Calculated properties

LiPdAl2 (Fm-3m) by DFT (r2SCAN) -> lattice constant a 6.059 Å; vs experimental value: a = 6.046 Å (diffraction)
LaSb2As3 (P-6m2) by DFT-PBE -> lattice constant a 4.168 Å, lattice constant c 10.71 Å
NbAl (Cmmm) by DFT-PBEsol -> lattice constant a 3.999 Å, lattice constant b 12.87 Å, lattice constant c 3.831 Å, density 6.060 g/cm³, mean distance to the nearest neighbour 2.769 Å, shortest distance between two atoms 2.769 Å
CGe2Si2Sn (Cm), Bi_Sn (next to 2 C), 25% Bi substitution by DFT (r2SCAN) -> lattice constant a 16.60 Å, lattice constant b 3.800 Å, lattice constant c 7.617 Å, mean distance from the doped site to its 2 nearest neighbours 2.368 Å, change in volume per atom 1.600 %
Ge2SiN4 (Pm), Sb substituting for Ge (site 2 of 4), 1 in 8 by DFT-PBEsol (remark: doubtful) -> lattice constant a 7.995 Å, change in volume per atom 0.826 %
InPb (I-4m2) by DFT-PBEsol -> lattice constant a 5.969 Å, lattice constant c 3.226 Å, density 9.304 g/cm³, mean distance to the nearest neighbour 3.092 Å, mean distance from Pb to its 6 nearest neighbours 3.136 Å
GeSi2Sn (P-4m2), Ga_Si, site fraction 1/16 by DFT (r2SCAN) -> lattice constant a 4.081 Å, lattice constant c 5.819 Å, mean distance from the doped site to its 4 nearest neighbours 2.522 Å, change in volume per atom 0.287 %
HfZrAl (Ima2) by DFT (LDA) -> lattice constant a 5.190 Å, lattice constant b 6.721 Å, lattice constant c 6.726 Å
Si5Ge2Sn3 (Cm) by DFT-PBEsol -> lattice constant a 21.41 Å, lattice constant b 4.078 Å, lattice constant c 5.755 Å, β of the conventional cell 105.4 °
HfO8Zr3 (Pmm2) by DFT-PBE -> lattice constant a 3.615 Å, lattice constant b 7.227 Å, lattice constant c 5.267 Å
CdHgSSe (R3m) by DFT (r2SCAN) -> lattice constant a 4.268 Å, lattice constant c 20.92 Å, density 6.401 g/cm³, mean distance to the nearest neighbour 2.592 Å, shortest distance between two atoms 2.568 Å
TiNiGe (Pnma) by DFT-PBEsol -> lattice constant a 6.174 Å, lattice constant b 3.706 Å, lattice constant c 7.073 Å, density 7.353 g/cm³, mean distance to the nearest neighbour 2.423 Å, shortest distance between two atoms 2.342 Å; vs experimental value: a = 6.244, b = 3.747, c = 7.147 Å (powder, experimental cell quoted from ICSD 53862, on the paper's own axes), density = 7.11 g/cm³ (NiTiSi type, 293 K, X-ray density, X-ray diffraction)
orthorhombic zinc germanium nitride by DFT-PBEsol -> lattice constant a 5.447 Å, lattice constant b 6.412 Å, lattice constant c 5.189 Å, density 6.085 g/cm³, mean distance to the nearest neighbour 1.899 Å, shortest distance between two atoms 1.856 Å; vs experimental value: a = 6.45, b = 5.462, c = 5.193 Å (ordered orthorhombic, wurtzite-derived, powder X-ray diffraction, on the paper's own axes)
Al4Ni3Pt (P4/mmm), Cu_Ni (site 1 of 2), site fraction 1/12 by DFT-PBE -> lattice constant a 2.942 Å, lattice constant c 11.88 Å, mean distance from the doped site to its 8 nearest neighbours 2.556 Å, change in volume per atom 0.630 %
half-Heusler BiGdPt, Sb_Bi, site fraction 1/8 by DFT-PBE -> lattice constant a 6.773 Å, mean distance from the doped site to its 4 nearest neighbours 2.870 Å, change in volume per atom -0.690 %
CsTlClBr (P4mm), Pb substituting for Tl, 1 in 8 by DFT-PBE -> lattice constant a 4.849 Å, lattice constant c 7.262 Å, change in volume per atom -0.935 %